First-principles data

At the r2SCAN level, the hafnium tungsten titanium carbide HfWTi2C4 (space group Pmmm) shows an energy of formation of -0.82 eV per atom.
At the HSE06 level, InZrSeS (space group R3m) (remark: doubtful: it includes the strain energy of another functional's geometry) shows an energy of formation of -1.17 eV per atom.
According to r2SCAN, LaCuSe2 (space group R-3m) has an energy of formation of -1.36 eV per atom.
At the r2SCAN level, the lead selenide Pb3Se4 (space group Pbam) shows an energy of formation of -0.43 eV per atom.
At the PBEsol level, HfZrPd2 (space group Pmmm) shows an energy of formation of -0.62 eV per atom.
According to MACE-MPA-0 (machine-learned potential), CoPt7 (space group I4/mmm) has an energy of formation of -0.04 eV per atom.
At the HSE06 level, PdNiGeSi (space group Pmc21) shows an energy of formation of -0.49 eV per atom.
According to LDA, Ga7As6Sb (space group I-4m2) (remark: doubtful: it includes the strain energy of another functional's geometry) has an energy of formation of -0.29 eV per atom.
At the HSE06 level, the silver indium tin telluride AgInSnTe4 (space group I-4) shows an energy of formation of -0.32 eV per atom.
According to r²SCAN+rVV10, Mn2Pb2S3Te (space group Pm) (remark: not the ground state) has an energy of formation of -0.71 eV per atom.
At the r2SCAN level, Ba4P2IBr (space group P2/m) shows an energy of formation of -1.83 eV per atom.
According to r2SCAN, Al2GaBAs4 (space group Pmm2) has an energy of formation of -0.33 eV per atom.
At the MACE-MPA-0 (machine-learned potential) level, lutetium tantalate (LuTaO4) (space group I-4m2) shows an energy of formation of -3.44 eV per atom.
At the vdW-DF3-opt1 level, BiCdBaK2Sb (space group I2_12_12_1) shows an energy of formation of -0.56 eV per atom.
At the r²SCAN+SOC level, BaSrCa2Zn intermetallic (space group P4/mmm) shows an energy of formation of -0.03 eV per atom.
At the r²SCAN+SOC level, the beryllium zinc cadmium telluride BeZnCd4Te6 (space group Cm) shows an energy of formation of -0.53 eV per atom.
At the PET-MAD-S 1.6 (machine-learned potential) level, ZrCs2Br5I (space group I4mm) shows an energy of formation of -1.98 eV per atom.
According to r²SCAN+rVV10, RuNiCu4 intermetallic (space group P4/mmm) has an energy of formation of 0.14 eV per atom.
At the r2SCAN level, the cobalt germanide CoGe4 (space group Ccce) (remark: doubtful) shows an energy of formation of 0.10 eV per atom.
According to PBEsol+D3(BJ), the rubidium magnesium indium bromide RbMgInBr6 (space group P312) has an energy of formation of -1.54 eV per atom.
In experiments on TeO2 (P41212), the formation enthalpy is -322.7 kJ/mol (298.15 K). According to r²SCAN+D3(BJ)-ATM, alpha-tellurium dioxide (remark: doubtful: it includes the strain energy of another functional's geometry) has an energy of formation of -1.09 eV per atom.
According to rev-vdW-DF2, ScSbS2 (space group P1) has an energy of formation of -1.37 eV per atom.
Experimentally, Sr2TiO4 (I4/mmm) has a formation enthalpy of -2287.4 kJ/mol (298 K). According to r2SCAN, Sr2TiO4 (space group Pbam) has an energy of formation of -3.20 eV per atom.
At the PBEsol level, the sodium thallium sulfide NaTlS (space group P3m1) shows an energy of formation of -0.65 eV per atom.